formula, space group, system, expt., method, remark, result
trigonal AgCuAl, P3m1, "under uniaxial strain of +2.4% in the [0001] direction, other dimensions fixed", -, PBEsol, doubtful, total energy per atom referenced to zero strain 4.999 meV atom⁻¹
CoCuAl2, P4/mmm, on the lattice of RhCuAl2, -, RPBE, -, "near-Fermi-level density of states (DOS, window half-width ≈ 0.2 eV) 0.330 states/eV per atom; average electron speed at the Fermi level 6.577 10⁵ m/s; spin polarization near the Fermi level 1.47 %; largest on-site spin moment 0.641 Bohr magnetons"
rhombohedral NaAsSe2, R-3m, -, "NaAsSe2 (Pc): volume 25.47 Å³/atom (100 K, diffraction)", SevenNet-l3i5+D3(BJ) (machine-learned potential), -, average volume per atom 23 Å3/atom
tetragonal SbO2, I4_1/amd, -, -, PBEsol, -, "near-Fermi-level density of states (DOS, window half-width ≈ 0.2 eV) 0.231 states/eV per atom; relative energy E_rel (reference: C2/c structure) 209.6 meV atom⁻¹"
B1 ScN, -, [001] axis strained uniaxially by +1%, unstrained ScN (Fm-3m): volume 11.39 Å³/atom (diffraction), PBE, -, average volume per atom 12 Å3/atom
monoclinic InTe, C2/m, -, InTe (I4/mcm): bulk modulus 28.7 GPa (high-pressure diffraction), PBE+D3(BJ), -, bulk modulus 30 GPa
rutile SnO2, P42/mnm, -, "shear modulus 98 GPa (polycrystal, ultrasonic), Young's modulus 263 GPa (298 K), C11 262 GPa (single crystal, ultrasonic pulse superposition), C12 177.2 GPa (cassiterite (rutile structure), 298 K), C13 155.5 GPa (single crystal), C33 449 GPa (single crystal, ultrasonic pulse superposition)", MACE-MPA-0 (machine-learned potential), -, Hill shear modulus 84.54 GPa; modulus of elasticity (Hill average) 218.2 GPa; elastic constant C11 218.8 GPa; elastic constant C12 139.3 GPa; elastic constant C13 130.0 GPa; elastic constant C33 355.1 GPa
perovskite KZnF3, Pm-3m, -, "a = 4.055 Å, density 4.024 g/cm³ (cubic perovskite, 295 K, X-ray density)", PBEsol, -, cell parameter a 4.052 Å; D_calc 4.030 g/cm^3; average nearest-neighbour interatomic distance 2.194 Å
monoclinic In3Ga2AlP6, C2, -, -, GFN1-xTB (tight binding), -, average volume per atom 24 Å3/atom
HfSn2S4Se2, -, nanosheet, -, PBE, -, cell parameter a 3.729 Å; b 19.55 Å; average nearest-neighbour interatomic distance 2.602 Å; z_max − z_min of the atomic positions 3.205 Å; minimum first-shell distance around Se 2.689 Å; d_max from Se to its first coordination shell 2.770 Å
VNiSi, F-43m, +1.12% shear strain between [001] and [110], -, PBEsol, -, average nearest-neighbour interatomic distance 2.340 Å; minimum first-shell distance around Si 2.339 Å; d_max from Si to its first coordination shell 2.355 Å
wurtzite AlN, -, -, "band gap 6.2 eV (2H, 300 K)", PBE+D3, -, calculated VBM–CBM gap 4.1 eV
cubic CoMgTi4O8, F-43m, -, -, PET-OMat-S (machine-learned potential), -, bulk modulus 145 GPa
rhombohedral ScGaAl2O6, R3, -, -, SevenNet-0 (machine-learned potential), -, elastic constant C44 92.76 GPa
GaAlNP, Pmm2, "+1% uniaxial strain along [100], other dimensions held", -, PBE, -, DOS(E_F) 0.019 states/eV per atom; total energy per atom referenced to zero strain 1.067 meV atom⁻¹; stress along the uniaxial loading direction (positive for tension) 2.302 GPa
anatase HfO2, -, "ε_biax = -3% in the (001) plane, all other strains zero", -, PBE, -, average nearest-neighbour interatomic distance 2.012 Å; minimum first-shell distance around O 2.012 Å; d_max from O to its first coordination shell 2.123 Å
orthorhombic Na3Cl2Br, Immm, -, -, PBE, doubtful, direction-averaged hole mass m_h (harmonic mean) 1.367 m_e
tetragonal Nb8Ni2SnSi, P422, "ε_biax = +2.25% in the (110) plane, all other strains zero", -, PET-MAD-S 1.6 (machine-learned potential), -, total energy per atom referenced to zero strain 19.84 meV atom⁻¹; mean in-plane stress σ_∥ (positive = tensile) 7.968 GPa
rhombohedral MgScAlO4, R3m, [11-20] axis strained uniaxially by -1.6%, -, rigid-ion Morse (force field), -, total energy per atom referenced to zero strain 1.528 meV atom⁻¹; stress along the uniaxial loading direction (positive for tension) -2.903 GPa
TlGaSeTe, P63mc, -, -, optB88-vdW, -, calculated VBM–CBM gap 0.0 eV
trigonal PbCd5Se6, P3m1, -, -, r2SCAN, -, calculated VBM–CBM gap 1.2 eV
rhombohedral MgZnNI, R3m, under 8 GPa pressure, -, MACE-MPA-0 (machine-learned potential), -, average volume per atom 16 Å3/atom
tetragonal BVO4, I-4, -, -, PBE, -, average volume per atom 15 Å3/atom
trigonal Ge2As2Te5, P-3m1, biaxially strained by -0.8% in the (0001) plane, -, rev-vdW-DF2, doubtful: the gap is so narrow that the bands may be inverted, electron band mass 0.06 m_e